compound	symmetry	method	remark	result	experiment
Ca-Ag-Ga compound CaAg₆Ga₄	P6̄m2	PET-MAD-S 1.6 (machine-learned potential)	-	VRH shear modulus G 20.32 GPa; Hill-averaged Young's modulus 55.86 GPa; stiffness matrix element C11 103.2 GPa; stiffness matrix element C12 70.49 GPa; stiffness matrix element C13 55.43 GPa; stiffness matrix element C33 99.57 GPa	-
La2GaAl5	Amm2	PET-MAD-S 1.6 (machine-learned potential)	-	VRH shear modulus G 36.68 GPa; Hill-averaged Young's modulus 90.62 GPa; Poisson's ratio from the Hill-averaged bulk and shear moduli 0.235; longitudinal sound speed in the polycrystalline material 4.857 km s⁻¹; transverse elastic wave velocity in the polycrystal 2.857 km s⁻¹; Debye temperature from elastic wave velocities 335.0 K	-
marcasite FeS2	Pnnm	DFT (PBEsol)	-	VRH shear modulus G 140.0 GPa; Hill-averaged Young's modulus 331.0 GPa; Poisson's ratio from the Hill-averaged bulk and shear moduli 0.182; longitudinal sound speed in the polycrystalline material 8.392 km s⁻¹; transverse elastic wave velocity in the polycrystal 5.232 km s⁻¹; Debye temperature from elastic wave velocities 730.3 K	FeS2 (Pa-3): transverse speed of sound = 5.01 km/s (from the shear modulus and density), Debye temperature = 645 K (from Debye-type fit to thermal expansion); FeS2 (pyrite, Pa-3): shear modulus = 132.5 GPa, Young's modulus = 286.8 GPa (298 K, average value), Poisson's ratio = 0.137, longitudinal speed of sound = 8000 m/s (average velocity for the mineral)
Ti5WRu6	Immm	PET-OMat-S (machine-learned potential)	-	VRH shear modulus G 98.93 GPa; Hill-averaged Young's modulus 257.8 GPa; ω_max(Γ) of the simulation cell 301.0 1/cm; Poisson's ratio from the Hill-averaged bulk and shear moduli 0.303; longitudinal sound speed in the polycrystalline material 6.006 km s⁻¹; transverse elastic wave velocity in the polycrystal 3.194 km s⁻¹	-
Co-Pd compound CoPd₅	Cmmm	PET-OMat-S (machine-learned potential)	-	VRH shear modulus G 57.28 GPa; Hill-averaged Young's modulus 153.0 GPa; Poisson's ratio from the Hill-averaged bulk and shear moduli 0.336; longitudinal sound speed in the polycrystalline material 4.565 km s⁻¹; transverse elastic wave velocity in the polycrystal 2.269 km s⁻¹; Debye temperature from elastic wave velocities 309.5 K	-
Lu₃In₃Te₅Se	Cm	PET-OMAD-S (machine-learned potential)	-	VRH shear modulus G 15.08 GPa; Hill-averaged Young's modulus 38.86 GPa; ω_max(Γ) of the simulation cell 146.6 1/cm; mixing energy relative to LuInSe₂ and LuInTe₂ in the R3m structure -0.217 meV atom⁻¹; Poisson's ratio from the Hill-averaged bulk and shear moduli 0.288; longitudinal sound speed in the polycrystalline material 2.637 km s⁻¹	-
Fe₃CuSb₄Te₄	Pm	PET-OMat-S (machine-learned potential)	not the ground state	VRH shear modulus G 8.49 GPa; Hill-averaged Young's modulus 23.68 GPa; ω_max(Γ) of the simulation cell 215.0 1/cm; mixing energy relative to CuSbTe and FeSbTe in the Pnma structure 4.355 meV atom⁻¹; Poisson's ratio from the Hill-averaged bulk and shear moduli 0.395; longitudinal sound speed in the polycrystalline material 2.909 km s⁻¹	-
V-Al-Ga compound V₄AlGa₅	P1	PET-MAD-S 1.6 (machine-learned potential)	-	VRH shear modulus G 67.65 GPa; Hill-averaged Young's modulus 171.5 GPa; ω_max(Γ) of the simulation cell 328.6 1/cm; mixing energy relative to V₂Al₃ and V₂Ga₃ in the C2/m structure -2.477 meV atom⁻¹; Poisson's ratio from the Hill-averaged bulk and shear moduli 0.268; longitudinal sound speed in the polycrystalline material 5.620 km s⁻¹	-
CsPbBiCl₆ (cesium lead bismuth chloride)	P312	DFT (PBEsol)	-	VRH shear modulus G 3.35 GPa; Hill-averaged Young's modulus 9.15 GPa; stiffness matrix element C11 20.71 GPa; stiffness matrix element C12 14.95 GPa; stiffness matrix element C13 8.39 GPa	-
Sc8C2TeSeS2	C2/m	MACE-MPA-0 (machine-learned potential)	-	VRH shear modulus G 39.05 GPa; Hill-averaged Young's modulus 97.04 GPa; ω_max(Γ) of the simulation cell 487.8 1/cm; mixing energy relative to Sc₄CSeS and Sc₄CTeS in the Imma structure -0.140 meV atom⁻¹; Poisson's ratio from the Hill-averaged bulk and shear moduli 0.243; longitudinal sound speed in the polycrystalline material 5.572 km s⁻¹	-
Zr₃Ti₂NbN₆ (zirconium titanium niobium nitride)	P3m1	PET-MAD-S 1.6 (machine-learned potential)	-	VRH shear modulus G 129.8 GPa; Hill-averaged Young's modulus 327.8 GPa; stiffness matrix element C11 382.1 GPa; stiffness matrix element C12 124.8 GPa; stiffness matrix element C13 173.9 GPa; stiffness matrix element C33 368.0 GPa	-
CsRb₂Ag₃As₂ (cesium rubidium silver arsenide)	R3̄m	DFT (PBEsol)	-	VRH shear modulus G 11.37 GPa; Hill-averaged Young's modulus 29.42 GPa; stiffness matrix element C11 38.51 GPa; stiffness matrix element C12 12.65 GPa; stiffness matrix element C13 17.44 GPa; stiffness matrix element C33 43.20 GPa	-
V₃MoN₄ (vanadium molybdenum nitride)	P6̄m2	PET-OMAD-S (machine-learned potential)	-	VRH shear modulus G 238.1 GPa; Hill-averaged Young's modulus 573.7 GPa; stiffness matrix element C11 596.6 GPa; stiffness matrix element C12 149.0 GPa; stiffness matrix element C13 161.8 GPa; stiffness matrix element C33 804.8 GPa	-
Na₂LaSbTe₂S₂	P2/m	hybrid DFT (HSE06)	-	VRH shear modulus G 20.57 GPa; Hill-averaged Young's modulus 51.13 GPa; Poisson's ratio from the Hill-averaged bulk and shear moduli 0.243; longitudinal sound speed in the polycrystalline material 3.693 km s⁻¹; transverse elastic wave velocity in the polycrystal 2.152 km s⁻¹; Debye temperature from elastic wave velocities 230.7 K	-
La₈Ge₃Se₅	R3̄m	PET-OMat-S (machine-learned potential)	-	VRH shear modulus G 32.89 GPa; Hill-averaged Young's modulus 83.47 GPa; stiffness matrix element C11 102.8 GPa; stiffness matrix element C12 33.11 GPa; stiffness matrix element C13 45.92 GPa; stiffness matrix element C33 86.06 GPa	-
Ba₄In₂O (barium indium oxide)	I4₁/amd	SevenNet-0 (machine-learned potential)	doubtful: it relaxed to a cell whose proportions differ from the given one's by over 8%	VRH shear modulus G 11.84 GPa; Hill-averaged Young's modulus 31.72 GPa; stiffness matrix element C11 52.85 GPa; stiffness matrix element C12 28.78 GPa; stiffness matrix element C13 23.77 GPa; stiffness matrix element C33 42.54 GPa	-